DFT results

## LiMoC2 [R-3m], (11-20) surface, 6.1 Å film
DFT (LDA) results
remark: doubtful: it includes the strain energy of another functional's geometry
surface energy per unit area: 1.30 J m-2

## CdZn2S3(100) surface [I-4m2], 7.9 Å thick
DFT-PBE results
surface energy per unit area: 0.38 J m-2

## ZrSnSSe3 [Cm], two-dimensional (2D) nanosheet, 1 layer thick
PBE+D3(BJ) results
cleavage energy: 0.37 J m-2

## SnGe4STe4(11-20) surface [R3m], 4.2 Å thick
DFT-PBEsol results
ionization energy: 4.62 eV

## Si2CO2 [I-4m2], two-dimensional (2D) nanosheet, 3-layer stack
MACE-MPA-0+D3(BJ) (machine-learned potential) results
cleavage energy: 0.37 J m-2

## CdHgSTe(11-20) surface [R3m], 8.7 Å thick
DFT (LDA) results
CBM depth below vacuum: 4.53 eV

## HfZr2TiO8 [C222], N_O (next to 1 Hf and 2 Zr), x_N = 12.5%
WC results
total magnetization of the cell: 1 μ_B
max. atomic spin moment m_s: 0.539 μ_B

## germanium monosulfide, two-dimensional (2D) nanosheet
HSEsol results
calculated E_gap: 1.80 eV

## alpha-molybdenum diboride
DFT-r2SCAN results
mean density of states in a window of roughly ±0.2 eV centred on E_F: 0.478 states/eV per atom
Fermi-surface average of v_F: 6.657 10⁵ m/s

## Ge2N2O [Cmc21]
MACE-MPA-0 (machine-learned potential) results
atomic volume: 14.2 Å^3/atom
measured: volume 13.68 Å³/atom (diffraction)

## Cd4S3Se [R-3m], As substituting for S (site 2 of 2), 1 in 12
DFT-PBE results
remark: doubtful: it includes the strain energy of another functional's geometry
substitution energy E_sub: 1.98 eV

## CrB-type VB [Cmcm], (001) surface, 7.4 Å film
DFT (LDA) results
electron work function: 4.31 eV